Simulation summary

When monoclinic TiSiN2O in Cc (+1% uniaxial deformation along [001]) is calculated with r2SCAN, the calculated band gap is 2.8 eV.
When tetragonal ZrSi5N8 in I-4 (lattice fixed to that of GeSi5N8) is calculated with vdW-DF-cx, the calculated band gap is 3.4 eV.
We ran PBE+D3 on rhombohedral MgZnO2 in R3m ((10-10)-plane biaxial strain: +1%) and found that its calculated band gap is 1.6 eV. When Mg0.5Zn0.5O (alloy) is measured, the band gap is 4.5 eV (film).
When Ti6GaPb in P-6m2 (+1% uniaxial strain along [11-20]) is calculated with PBEsol, the calculated band gap is 0.0 eV.
When CdI2-type HfS2 is calculated with RPBE, the calculated band gap is 0.9 eV. Experiment gives it a band gap of 2.06 eV (20 K, transmittance and thermoreflectance).
We ran PBE on alpha-MnTe in P6_3/mmc ((0001)-plane biaxial strain: -1%) and found that its calculated band gap is 0.0 eV. Experimentally, unstrained MnTe (NiAs type, P63/mmc) has a band gap of 1.27 eV.
We ran r2SCAN+SOC on orthorhombic InGaNSb in Pmc2_1 (+2% uniaxial deformation along [001]) and found that its calculated band gap is 0.0 eV.
We ran PBE0@PBE on hexagonal BaCl2 in P-62m (-1% uniaxial deformation along [0001]) and found that its calculated band gap is 6.6 eV.
When monoclinic Cu2Al2SbPCl2 in C2 (+1.6% biaxial (100) strain at constant perpendicular cell length) is calculated with HSE06, the calculated band gap is 2.1 eV.
We ran mBJ on MgPb4Se3Te2 in Cm (+1.5% shear strain between [100] and [010]) and found that its calculated band gap is 1.2 eV.
We ran HSE06@PBE on monoclinic AlTaO4 in C2/m (+4.5% [010] uniaxial strain, lateral dimensions fixed) and found that its calculated band gap is 5.8 eV.
We ran HSE06@PBE on HfZrSnSiO8 in Pmmm (+2.25% shear strain between [010] and [100]) and found that its calculated band gap is 3.6 eV.
We ran PBEsol on tetragonal La2NiZnSb4 in P-4m2 ((110)-plane biaxial strain: -0.8%) and found that its calculated band gap is 0.0 eV.
We ran r2SCAN on trigonal Ni2AsBr in P3m1 (at 4 GPa) and found that its calculated band gap is 0.0 eV.
When orthorhombic GeSnO4 in Cmmm (lattice fixed to that of GeTiO4) is calculated with PBE0, the calculated band gap is 3.9 eV.
We ran HSE06@PBE on tetragonal Rb2PdCl4 in P4/mmm and found that its calculated band gap is 3.2 eV.
We ran B3LYP on orthorhombic OsSe2 in Pnnm (lattice fixed to that of FeSe2) and found that its calculated band gap is 1.5 eV.
When InGaS3 in P63/mmc is calculated with r2SCAN, the calculated band gap is 0.3 eV. In experiments on InGaS3 (P61), the band gap is 2.73 eV (imaging spectroscopic ellipsometry).
We ran LDA on tetragonal GeSi5N8 in I-4 ((110)-plane biaxial strain: -1%) and found that its calculated band gap is 3.6 eV.
We ran WC on tetragonal SnGeSi14 in P-42m (+4.5% uniaxial deformation along [001]) (remark: doubtful: the gap is so narrow that the bands may be crossed or inverted) and found that its calculated band gap is 0.1 eV.
We ran r2SCAN+rVV10 on monoclinic Al6PAs3Sb2 in Cm (at 4 GPa) and found that its calculated band gap is 0.9 eV.
When cubic CoNiSi in F-43m is calculated with WC, the calculated band gap is 0.0 eV.
We ran PBE+D3(BJ) on 1T-SnSe2 in P-3m1 and found that its calculated band gap is 0.4 eV. In the lab, SnSe2 (P-3m1) shows a band gap of 1.2 eV (300 K, optical absorption).
When RbNaH2O2 in Pm is calculated with GW (G0W0@PBE), the calculated band gap is 5.3 eV.